KCd4P3 (R-3m) by PET-OMat-S (machine-learned potential) => formation enthalpy -0.20 eV per atom
V5B2Si (I4/mcm), uniaxially strained by +1% along [110] by DFT (r2SCAN) => unit-cell parameter a 5.781 angstrom, unit cell dimension c 10.69 angstrom, crystal density 5.664 g/cm^3, ⟨dNN⟩ 2.180 angstrom, minimum first-shell distance around V 2.227 angstrom, d_max from V to its first coordination shell 2.671 angstrom; vs lab value: unstrained V5B2Si (T2, I4/mcm): a = 5.81, c = 10.79 Å (X-ray powder diffraction)
cubic GaP, (001) in-plane biaxial strain of +2.4% by DFT (PBE) => effective mass of electrons 0.09 mₑ; vs lab value: GaP (F-43m): electron mass = 0.25 m_e (n-type, cyclotron mass, B along [100], pulsed-field cyclotron resonance)
Be3CdO4 (Pm) by HSE06@PBE => calculated Eg 3.40 eV
Si, sheet by DFT (PBEsol) => work function 4.65 eV
rhombohedral BiFeO3 (R3c), (0001) in-plane biaxial strain of +1% by DFT (PBE) => unit-cell parameter a 5.675 angstrom, unit cell dimension c 13.92 angstrom, crystal density 8.029 g/cm^3, ⟨dNN⟩ 2.029 angstrom, minimum first-shell distance around Fe 1.961 angstrom, d_max from Fe to its first coordination shell 2.182 angstrom; vs lab value: unstrained BiFeO3 (R3c): a = 5.571, c = 13.872 Å (ceramic, 298 K, XRD Rietveld refinement); unstrained BiFeO3 (rhombohedral R3c): density = 8.33 g/cm³ (powder, X-ray density, XRD Rietveld)
SrHfSb6 (Cm), at 1.5 GPa by LAK => density of states N(E) averaged over approximately EF ± 0.2 eV 0.423 states/eV per atom
NbW3CrN5 (P3m1) by DFT (PBE) => density of states N(E) averaged over approximately EF ± 0.2 eV 0.591 states/eV per atom, spin polarisation of the electronic states near the Fermi level 27.76 %
Na2HCl (R-3m) by DFT (PBE) => θD^el 325.5 K
GaAlNP (P3m1) by DFT (PBEsol) => softest optical mode frequency at q = 0 (negative if unstable) 108.7 cm-1
Ta6CAsN4 (Pm), +3% uniaxial strain along [100], other dimensions held by DFT (PBE) => ⟨dNN⟩ 2.145 angstrom, minimum first-shell distance around Ta 2.042 angstrom, d_max from Ta to its first coordination shell 2.518 angstrom
ordered Sn0.5GeSi1.5N4 (C2) by WC => effective mass of electrons 0.32 mₑ
L10-ordered FePt, (001) plane strained biaxially by +1%, remaining dimensions unchanged by SevenNet-0 (machine-learned potential) (remark: without LO-TO splitting) => maximum zone-center phonon frequency (no LO-TO splitting) 135 cm-1
BiTiO3 (R3m) by DFT (LDA) => cell volume per atom 11.9 Å³ per atom
ordered In0.5Ga0.5Se, two-dimensional (2D) nanosheet by PBE+D3(BJ) (remark: doubtful) => electron affinity 4.22 eV
ordered Sn0.125Si0.875C (P3m1), uniaxially strained by +3% along [11-20] by DFT (PBE) => unit-cell parameter a 3.165 angstrom, unit cell dimension c 20.68 angstrom, crystal density 3.740 g/cm^3, ⟨dNN⟩ 1.906 angstrom, minimum first-shell distance around Sn 2.063 angstrom, d_max from Sn to its first coordination shell 2.215 angstrom
cubic K3Bi by PET-OMat-S (machine-learned potential) => formation enthalpy -0.34 eV per atom; vs lab value: K3Bi (P63/mmc): formation enthalpy = -226.4 kJ/mol
ordered Ba3Si0.5Ge0.5O5 (I-42m), (110) in-plane biaxial strain of +0.5% by DFT (PBEsol) => calculated lowest direct bandgap 3.062 eV
RuPtNi2Si4 (Pm) by BLYP (remark: doubtful: it relaxed to a cell whose proportions differ from the given one's by over 8%) => cell volume per atom 14.5 Å³ per atom
ordered LiTa0.5Nb0.5O3 (R-3) by DFT (PBEsol) => stiffness matrix element C13 104.9 GPa, stiffness matrix element C33 285.4 GPa, stiffness matrix element C44 111.4 GPa, Voigt-Reuss-Hill Poisson ratio ν_VRH 0.227, polycrystalline longitudinal sound velocity 6.835 km s⁻¹, transverse elastic wave velocity in the polycrystal 4.062 km s⁻¹
ilmenite-type ZnGeO3 (R-3), (10-10) in-plane biaxial strain of -1% by HSE06@PBE => calculated lowest direct bandgap 4.126 eV
ScNbO4 (P-4m2) by hybrid DFT (HSE06) => calculated Eg 3.24 eV; vs lab value: ScNbO4 (monoclinic wolframite-type, P2/c): band gap = 4.8 eV (powder, UV-vis diffuse reflectance)
B3NP2 (Imm2), (100) in-plane biaxial strain of +1% by DFT (PBEsol) => softest optical mode frequency at q = 0 (negative if unstable) 288.9 cm-1
rock-salt CsF (Fm-3m), (001) in-plane biaxial strain of +1.5% by DFT (PBEsol) => crystal density 4.667 g/cm^3, ⟨dNN⟩ 2.954 angstrom, minimum first-shell distance around F 2.954 angstrom, d_max from F to its first coordination shell 3.024 angstrom, lattice strain perpendicular to the (001) planes -0.821 %; vs lab value: unstrained CsF (NaCl structure, Fm-3m): density = 4.638 g/cm³ (298 K, X-ray density, X-ray diffraction)